Formula & Space group & Case & experiment & Theory & Remark & Result \\
\hline
tetragonal AuCd & P4/mmm & - & AuCd (Pm-3m): volume 18.30 Å³/atom (diffraction) & HSE03+SOC & - & cell volume per atom 18.9 Å3/atom \\
RbCsCaH4 & I4mm & - & - & PET-MAD-S 1.6 (machine-learned potential) & - & elastic constant C$_{44}$ 11.19 GPa; Poisson's ratio from the Hill-averaged bulk and shear moduli 0.178; polycrystalline P-wave velocity 3.582 km s⁻¹; shear sound speed (polycrystalline) 2.241 km s⁻¹; Debye temperature derived from elastic moduli 260.9 K \\
tetragonal LiRbS & P4/nmm & - & - & rMGGAC & - & calculated VBM–CBM gap 4.12 eV \\
CoSc3N & Pm-3m & - & - & DFT (r2SCAN) & - & spin polarisation of the electronic states near the Fermi level 32.37 %; largest atomic spin magnetic moment 1.831 μ_B \\
tetragonal Ba$_2$FInO$_3$ & P4/nmm & +2% biaxial strain in the (001) plane, other dimensions held & - & DFT (r2SCAN) & - & average nearest-neighbor distance ⟨d$_{NN}$⟩ 2.354 Å; shortest F–neighbor distance in the first coordination shell 2.660 Å; maximum distance from F to its first-shell neighbors 3.155 Å \\
orthorhombic AuC$_4$N$_3$ & Ima2 & - & - & sX-LDA & - & calculated minimum direct band gap 4.325 eV \\
tetragonal Ag$_3$EuGa & I4mm & - & - & DFT (r2SCAN) & - & DOS within ~0.2 eV of E$_F$ 0.684 states/eV per atom; spin polarisation of the electronic states near the Fermi level 43.93 %; largest atomic spin magnetic moment 6.914 μ_B \\
tetragonal S$_4$TeZn$_5$ & I$\bar{4}$m2 & - & - & TM & doubtful: the cell isn't fully relaxed & cell volume per atom 20.9 Å3/atom \\
ZnHgS2 & Pmn21 & +1.5% biaxial strain in the (001) plane, other dimensions held & - & DFT (r2SCAN) & - & lowest zone-centre optic mode frequency (negative when imaginary) 19.92 cm⁻¹ \\
tetragonal AlAs$_2$Ga$_2$P & I$\bar{4}$m2 & - & - & r2SCAN+D3(BJ) & doubtful & electron band mass 0.33 mₑ \\
VCrNi8 & P4/m & +2.4% biaxial strain in the (001) plane & - & SevenNet-0 (machine-learned potential) & - & lowest zone-centre optic mode frequency (negative when imaginary) 125.7 cm⁻¹ \\
monoclinic indium monoselenide & - & +3.38% shear strain between [010] and [100] & unstrained InSe (phase not stated): band gap 1.2 eV & DFT (LDA) & - & calculated VBM–CBM gap 0.84 eV \\
tetragonal As$_3$Cs$_2$Mg$_4$Na$_2$P & I4mm & at 2 GPa & - & DFT-PBEsol & doubtful & average high-frequency dielectric constant 7.502; orientationally averaged refractive index in the long-wavelength limit 2.739 \\
TaFeCoSi & F-43m & - & - & DFT (LDA) & doubtful: it includes the strain energy of another functional's geometry & E$_{form}$ -0.48 eV/atom \\
T′-phase lanthanum cuprate & - & -2.25% biaxial strain in the (100) plane, other dimensions held & - & CHGNet 0.3.0 (machine-learned potential) & - & lowest zone-centre optic mode frequency (negative when imaginary) 106.9 cm⁻¹ \\
monoclinic Ag$_2$BaS$_2$SnTe$_2$ & C2 & - & - & DFT (r2SCAN) & - & cell volume per atom 30.1 Å3/atom \\